DFT results

DFT (r2SCAN) gives a 2D form of PbBi2Te4 in No. 160 (thickness 1 layer) (remark: doubtful) an ionization energy of 5.7 eV.

DFT-PBE gives the Mg2AgCuAs2(001) surface in No. 115 (film 13.3 angstroms in thickness) a mean density of states in a window of roughly ±0.2 eV centred on E_F of 0.093 states/eV per atom.

DFT (LDA) gives LaScO3 (lanthanum scandium oxide) in No. 12 a harmonic mean of the directional hole effective masses of 2.174 m_0, a Voigt–Reuss–Hill shear modulus of 44.33 GPa, a Young's modulus (Voigt–Reuss–Hill average) of 120.9 GPa, a maximum phonon frequency at Γ (simulation cell) of 631.1 cm⁻¹, an isotropic Poisson ratio (VRH) of 0.364 and a longitudinal sound velocity v_l (polycrystalline) of 6.102 km s⁻¹.

SevenNet-l3i5 (machine-learned potential) gives Ga2O3 in Ia-3 a ΔH_f of -1.8 eV per atom. Experimentally, Ga2O3 (monoclinic beta, C2/m) has a formation enthalpy of -1090 kJ/mol, or -2.26 eV/atom.

DFT-PBEsol predicts that a neutral Ir vacancy in Mo6IrPt in Pm-3 (32-atom cell, from the pure elements) has a defect formation enthalpy ΔH_f of 3.3 eV.

rigid-ion Morse (force field) predicts that ScAlO3 (scandium orthoaluminate) in No. 161 has a bulk modulus B of 211 GPa. As measured, ScAlO3 (GdFeO3-type perovskite, Pnma) has a bulk modulus of 218 GPa (isothermal, from high-pressure compression).

DFT (r2SCAN) predicts that Se substituting for As in K2GeAs2 in C2/c (1 in 12) (remark: doubtful: this method may have relaxed the cell to another structure than the given one) has a highest spin magnetic moment among all atomic sites of 0.141 μB.

SCC-DFTB (tight binding) predicts that the (0001) facet of Ag (metallic silver) in No. 166 (film 21.0 angstroms in thickness) has a surface energy per unit area of 1.1 J/m^2. As measured, Ag (Fm-3m) has a mean surface energy of 1.14 J/m² (crystal-vapor).

DFT-PBE gives HfZrSiO6 in No. 1 (remark: doubtful: it includes the strain energy of another functional's geometry) a ΔH_f of -3.1 eV per atom.

DFT-PBE predicts that TiCoNiSi2 in I-4m2 has a mean density of states in a window of roughly ±0.2 eV centred on E_F of 0.762 states/eV per atom.

rigid-ion Morse (force field) gives the SrCa3O4(010) surface in No. 12 (film 5.2 angstroms in thickness) a surface energy per unit area of 1.3 J/m^2.

rev-vdW-DF2 predicts that mercury incorporated on the indium sublattice in InAlBAs3 in No. 156 (1 out of 4) has a mean density of states in a window of roughly ±0.4 eV centred on E_F of 0.110 states/eV per atom.